Computed values

According to optB88-vdW, Mo2RuIr5Al4 in I4/mmm (+0.8% uniaxial strain parallel to [100]) has a calculated band gap of 0.00 eV.
According to LDA, Mo4Cu3Pt in Cmm2 has a calculated band gap of 0.00 eV.
At the r2SCAN+D3(BJ) level, Freon 12 in Fdd2 shows a calculated band gap of 6.04 eV.
At the HSE06+D3 level, InGaSe2 in P3m1 (under +1.5% shear between [11-20] and [0001]) shows a calculated band gap of 1.35 eV.
According to r²SCAN, Hf3TiCN3 in I4mm has a calculated band gap of 0.00 eV.
According to HSE06, LaTi2PdRh in I4mm has a calculated band gap of 0.00 eV.
According to HSE06, calcium dicarbide in P4_2/mnm has a calculated band gap of 3.19 eV.
At the r2SCAN-L level, SrPd2P2 in P4/mmm shows a calculated band gap of 0.00 eV. Measurements on SrPd2P2 (I4/mmm) find a band gap of 0 eV (a metal, no gap).
At the GW (G0W0@HSE06) level, rhombohedral indium(II) selenide (-3% uniaxial strain parallel to [1-100]) shows a calculated band gap of 1.78 eV. When unstrained InSe (γ, R3m) is measured, the band gap is 1.29 eV.
At the LDA level, ZnIn2TiO6 in R3 shows a calculated band gap of 2.23 eV.
At the rev-vdW-DF2 level, ZnInGa in P4/nmm shows a calculated band gap of 0.00 eV.
At the DD-RSH-CAM level, columbite magnesium metaniobate shows a calculated band gap of 6.42 eV. Measurements on it find an optical gap of 4.2 eV (single crystal, 15 K, optical absorption edge).
According to OFR2, ReIr5 in Cmmm (under biaxial strain of -1.5% in the (001) plane) has a calculated band gap of 0.00 eV.
According to r2SCAN0, Cd5In2S8 in I-4m2 has a calculated band gap of 3.06 eV.
At the HSE12s level, Sr2Ga2Al in Immm shows a calculated band gap of 0.00 eV.
According to B3PW91, In4GaAs2Sb3 in R3m has a calculated band gap of 0.00 eV.
At the HSE06 level, BAl2N3 in Cc (under biaxial strain of -2% in the (100) plane) shows a calculated band gap of 4.15 eV.
According to r²SCAN, aluminium monosulfide in Pnnm has a calculated band gap of 2.12 eV.
At the optB88-vdW level, Rb4TeSeS4 in Cm (on the lattice of Cs4TeSeS4) shows a calculated band gap of 0.93 eV.
At the HSE06 level, IrCd2 in Fm-3m (on the lattice of IrIn2) shows a calculated band gap of 0.00 eV.
At the HSE06 level, Ta2WMo3 in P4/mmm shows a calculated band gap of 0.00 eV.
At the r2SCANh+SOC level, In2Ga2AlAs5 in I-4m2 (under biaxial strain of -0.8% in the (001) plane) shows a calculated band gap of 1.18 eV.
According to optB88-vdW, HfSnSSe3 in P3m1 (at 2 GPa) has a calculated band gap of 0.20 eV.
At the MS0 level, iron(IV) fluoride in Cmmm (+1.5% uniaxial strain parallel to [100]) (remark: not the ground state) shows a calculated band gap of 1.19 eV.